Calculated properties

antifluorite magnesium silicide by DFT (LDA) → computed energy of the lowest unoccupied state relative to the highest occupied state 0.104 eV
In4Te3S3 (space group P1, no. 1) by DFT-PBEsol → average volume per atom 30.6 Å^3/atom
Ba2LaTaO6(010) (space group C2/m, no. 12), 12.1 Å thick film by DFT-PBE → conduction band minimum below the vacuum level 1.75 eV
NiS (nickel(II) sulfide) (space group P-3m1, no. 164), neutral point defect V_{Ni}, 36-atom simulation cell by DFT-PBEsol → N(E) within ~0.4 eV of E_F 0.753 states/eV per atom
GaAlN2 (space group Pmn2_1, no. 31) by GLLB-SC → computed lowest direct band-gap energy E_dir 4.392 eV
Ge3Si7 (space group Imm2, no. 44) by DFT-PBE → enthalpy of formation 0.02 eV/atom
HfTiSi4 (space group P2_1/m, no. 11), neutral point defect Hf_{Ti}, 24-atom simulation cell by DFT-r2SCAN → N(E) within ~0.4 eV of E_F 0.231 states/eV per atom
schiavinatoite (BNbO4) by HSE06@PBE → computed band gap 4.73 eV
Ge7C (space group P-43m, no. 215) by DFT-PBEsol (remark: doubtful: it includes the strain energy of another functional's geometry) → ΔH_mix from the Fd-3m end members C and Ge 312.2 meV atom⁻¹
TiSSe (space group R3m, no. 160), sheet, layer count 1 by DFT (LDA) (remark: doubtful) → valence band maximum below the vacuum level 6.35 eV
TiMo(100) (space group Cmmm, no. 65), 11.1 Å thick film by DFT-PBE → surface energy σ 2.44 J/m2
2H delafossite copper gallium oxide(11-20), 7.4 Å thick film by DFT-PBEsol → conduction band minimum below the vacuum level 4.11 eV
zinc-blende gallium phosphide(110) (space group F-43m, no. 216), 7.8 Å thick film by PBE0@PBE → conduction band minimum below the vacuum level 3.54 eV [measured: electron affinity = 3.45 eV (single crystal, (110) face, cleaved surface, approximate preliminary value, photoemission)]
PdNiGe2(010) (space group P2_1/m, no. 11), 5.2 Å thick film by DFT-PBE → work function φ 4.29 eV
TiGeSi(010) (space group Fdd2, no. 43), 10.8 Å thick film by MS2 (remark: doubtful: it includes the strain energy of another functional's geometry) → surface energy σ 1.97 J/m2
SiCO4 (space group C222_1, no. 20) by DFT-HSE06 → computed largest E_g near the Fermi energy 8.588 eV, computed energy of the lowest unoccupied state relative to the highest occupied state 8.588 eV
Na5Cl4Br (space group R-3m, no. 166) by DFT-PBEsol → average volume per atom 22.9 Å^3/atom
stishovite (silica), (110) slab, 9.0 Å thick film by non-SCC DFTB (tight binding) → surface energy σ 0.68 J/m2 [measured: SiO2 (phase not stated): mean surface energy = 0.287 J/m²]
TiSi (titanium monosilicide) (space group Cmmm, no. 65), (100) slab, 10.9 Å thick film by DFT-PBEsol → average nearest-neighbor distance ⟨d_NN⟩ 2.610 Å, height difference between the highest and lowest nuclei in the film 9.092 Å, shortest nearest-neighbor distance 2.585 Å
face-centered cubic gold, neutral point defect C_{i}, 27-atom simulation cell by BLYP (remark: doubtful: the k-mesh, or the interpolation on it, may be too coarse) → N(E) within ~0.4 eV of E_F 0.323 states/eV per atom
InS (space group Pnnm), As substituting for S, 6.25% As by DFT-PBE (remark: doubtful) → cell length a 5.055 Å
Ti2PdZn(110) (space group P4/mmm, no. 123), 4.5 Å thick film by DFT-PBEsol → surface energy σ 1.80 J/m2
B3NP2(100) (space group Imm2, no. 44), 4.5 Å thick film by vdW-DF-cx (remark: doubtful: it includes the strain energy of another functional's geometry) → surface energy σ 1.90 J/m2
CaF2-type nickel disilicide(111), 15.6 Å thick film by DFT-PBE (remark: doubtful: it includes the strain energy of another functional's geometry) → surface energy σ 1.00 J/m2
BeCd3S2Se2 (space group P3m1), neutral S vacancy (next to 4 Cd), 32-atom cell, from the pure elements by DFT-PBEsol → defect formation energy 2.65 eV
TaNb2CN2(010) (space group Immm, no. 71), 8.8 Å thick film by r²SCAN+rVV10 → work function φ 3.24 eV
LaAgOS (lanthanum silver oxysulfide) (space group P4/nmm, no. 129) by DFT-PBEsol → average volume per atom 18.0 Å^3/atom [measured: volume = 18.74 Å³/atom (diffraction)]
NbWSi4 (space group Cmmm, no. 65) by DFT-PBEsol → enthalpy of formation -0.51 eV/atom
SnSi3Ge2C2 (space group Cm, no. 8) by DFT-r2SCAN → density 4.651 g cm⁻³, average nearest-neighbor distance ⟨d_NN⟩ 2.096 Å, cell length a 11.84 Å, b-axis length 3.523 Å, c-axis lattice parameter 6.462 Å, conventional unit cell angle β 99.46 degrees
Si7C3Ge4 (space group R3m, no. 160), neutral point defect V_{Si} (site 4 of 7), 42-atom simulation cell by GFN1-xTB (tight binding) → N(E) within ~0.4 eV of E_F 0.180 states/eV per atom
Sr3In6PbAs5 (space group P3), far pair by DFT (LDA) (remark: doubtful: it includes the strain energy of another functional's geometry) → pair association energy (negative favors association) -0.214 eV
SnGeSe4 (space group C2/m, no. 12), sheet, N = 2 layers by PBE+D3(BJ) → valence band maximum below the vacuum level 5.71 eV